Computed values

Task: estimate the r2SCAN result for CrFeCoZn [F-43m] (remark: doubtful: it includes the strain energy of another functional's geometry).
Answer: formation energy from the elements 0.1 eV/atom

Q: What does SevenNet-l3i5 (machine-learned potential) give for FeAsO3 [No. 160] (remark: not the ground state)?
A: The shear modulus (VRH average) is 18.33 GPa, the Young's modulus (Voigt–Reuss–Hill average) is 50.48 GPa, the ω_max(Γ) of the simulation cell is 715.1 cm-1 and the polycrystalline Poisson's ratio ν (Hill average) is 0.377.

Q: What does PBEsol give for Sr2OI2 [No. 65] (remark: without LO-TO splitting)?
A: The top zone-centre optical mode is 351 cm-1.

Q: What does GFN1-xTB (tight binding) give for MoSi7C8 [R3m] (+1% uniaxial strain along [0001])?
A: The density of states N(E) averaged over approximately EF ± 0.4 eV is 0.126 states/eV per atom.

Experiment gives FeBaF4 (Cmc21) an ordered moment of 4.1 μB (for Fe, 4.2 K).
Q: What does PBE+U give for FeBaF4 [No. 36]?
A: The max. atomic spin moment ms is 3.770 Bohr magnetons.

Q: What does HSE06 give for a two-dimensional (2D) nanosheet of SnHfS2Se2 (-1% uniaxial strain in its plane, at right angles to a shortest lattice vector) (remark: doubtful)?
A: The electron affinity is 6.1 eV.

Task: estimate the PBE+D3(BJ) result for As2Te2S [R3m].
Answer: min. optical phonon freq. at Γ (imag. as negative) -49.04 cm-1

Task: estimate the PET-OMAD-S (machine-learned potential) result for NbSi4C5 [No. 156].
Answer: bulk modulus 205 GPa

Q: What does SevenNet-l3i5 (machine-learned potential) give for GaAg4Mn2Si [No. 166]?
A: The V/N is 17 A^3/atom.

Experimentally, unstrained B (β-rhombohedral, R-3m) has a hole mass of 1.8 m_e.
Q: What does LDA give for α-B [No. 166] (-1.6% biaxial strain in the (10-10) plane)?
A: The hole conductivity effective mass (directional harmonic mean) is 0.281 m_0.

Q: What does PBEsol give for Ni5Co4Fe3 [No. 25]?
A: The net spin moment is 1.4 μB/atom.

In experiments on ZrCaO3 (Pm-3m), the volume is 12.99 Å³/atom (diffraction).
Q: What does r2SCAN give for cubic perovskite ZrCaO3?
A: The V/N is 14 A^3/atom.